With WC, we obtain for ScInO3 (C2/m) a theoretical Eg of 2.85 eV.

With HSE06@PBE, we obtain for MgCdS2 (R-3m) (-1.6% uniaxial strain along [11-20]) a theoretical lowest direct bandgap of 2.551 eV.

Calculations on Pd2BaAs2 (C2/m) with DFT (PBE) yield an average volume per atom of 21.9 Å3/atom.

Calculations on Pd4PtFe3 (P4/mmm) with DFT-LDA yield a total magnetic moment per atom of 1.32 μB/atom.

Calculations on β-InSe (+1.6% isotropic strain within the (0001) plane) with MACE-MPA-0+D3(BJ) (machine-learned potential) (remark: without LO-TO splitting) yield a highest optical phonon frequency at Γ of 214 cm^-1. Experiment gives unstrained InSe (P63/mmc) a highest zone-centre phonon of 227 cm⁻¹ (micro-Raman at room temperature).

Calculations on diamond cubic Si with DFT (PBEsol) yield an average volume per atom of 20.3 Å3/atom. In experiments on it, the volume is 20.02 Å³/atom (diffraction).

With DFT (PBEsol), we obtain for CaSrNF (R3m) (-0.5% biaxial strain in the (0001) plane) (remark: without LO-TO splitting) a highest optical phonon frequency at Γ of 459 cm^-1.

With DFT (PBE), we obtain for NiFeZnO4 (Imma) (-1% isotropic strain within the (100) plane) a unit-cell edge length a of 5.859 angstrom, a b of 5.768 angstrom, a unit-cell edge length c of 8.279 angstrom, a theoretical density of 5.790 g/cm^3, an average nearest-neighbour interatomic distance of 1.918 angstrom and a d_min(Ni–first shell) of 1.973 angstrom.

Calculations on Nb3Al3C4 (P-3m1) (at a pressure of 5 GPa) with DFT (PBE) yield a DOS within ~0.2 eV of EF of 0.653 states/eV per atom.

With DFT (PBEsol), we obtain for WNb (Cmmm) (-0.75% axial strain in the [010] direction) a lowest optical phonon frequency at Γ (imaginary shown as negative) of 165.9 cm^-1.

With DFT (r2SCAN), we obtain for Cd4ZnTe5 (Imm2) (-3% biaxial strain in the (001) plane) an average volume per atom of 33.0 Å3/atom.

Calculations on CdO (F-43m) (-1.5% biaxial strain in the (001) plane) with LAK (remark: doubtful: the differences between the cells may be largely numerical noise or rounding; without LO-TO splitting) yield a highest optical phonon frequency at Γ of 349 cm^-1. Experimentally, unstrained CdO (rocksalt, Fm-3m) has a highest zone-centre phonon of 262 cm⁻¹ (infrared measurements).

With HSE06@PBE, we obtain for Si3GeSn2 (I-4m2) (+2.25% [001]/[110] shear strain) a theoretical Eg of 0.72 eV.

Calculations on MoWSe2Te2 (P-6m2) with rev-vdW-DF2 yield an average volume per atom of 22.9 Å3/atom.

With revPBE, we obtain for a two-dimensional (2D) nanosheet of NiI2 an electron affinity of 4.84 eV.

Calculations on trirutile Ta2MgO6 (at a pressure of 16 GPa) with DFT (PBEsol) yield a unit-cell edge length a of 4.601 angstrom, a unit-cell edge length c of 9.023 angstrom, a theoretical density of 8.383 g/cm^3, an average nearest-neighbour interatomic distance of 1.958 angstrom, a d_min(Ta–first shell) of 1.949 angstrom and a distance from Ta to its farthest first-shell neighbor of 1.970 angstrom. Measurements on Ta2MgO6 (P42/mnm) at ambient pressure find a = 4.714, c = 9.204 Å (300 K, powder X-ray diffraction).

With MACE-MPA-0 (machine-learned potential), we obtain for kesterite-type SnZnCu2S4 an average volume per atom of 20.4 Å3/atom. In the lab, it shows a volume of 20.02 Å³/atom (293 K, diffraction).

With CHGNet 0.3.0 (machine-learned potential), we obtain for rock-salt MgO (+1.5% isotropic strain within the (111) plane) a strain energy per atom of 3.773 meV per atom and a mean in-plane normal stress in the tension-positive convention of 4.088 GPa.

Calculations on β-Zn2V2O7 (C2/m) (-3.6% uniaxial strain along [100]) with rSCAN (remark: doubtful) yield a directionally averaged hole effective mass (harmonic mean) of 2.960 mₑ.

Calculations on CuSr2O4 (I4/mmm) (-3% axial strain in the [001] direction) with PET-OMat-S (machine-learned potential) yield an average volume per atom of 13.3 Å3/atom.

Calculations on Hf2BiKO6 (Amm2) (+1.6% isotropic strain within the (001) plane) with DFT (PBE) yield a unit-cell edge length a of 8.436 angstrom, a b of 5.905 angstrom, a unit-cell edge length c of 5.891 angstrom, a theoretical density of 7.934 g/cm^3, an average nearest-neighbour interatomic distance of 2.158 angstrom and a d_min(Bi–first shell) of 2.168 angstrom.

With DFT (PBE), we obtain for CrMoB4 (P6/mmm) (+1.5% axial strain in the [1-100] direction) a unit-cell edge length a of 3.054 angstrom, a unit-cell edge length c of 6.271 angstrom, a theoretical density of 6.322 g/cm^3, an average nearest-neighbour interatomic distance of 1.950 angstrom, a d_min(Cr–first shell) of 2.291 angstrom and a distance from Cr to its farthest first-shell neighbor of 2.310 angstrom.

With DFT (r2SCAN), we obtain for ZrHfCd2O6 (Fm-3m) a theoretical Eg of 0.00 eV.

Calculations on Ge3C (P-4m2) with DFT (PBE) yield an average volume per atom of 17.6 Å3/atom.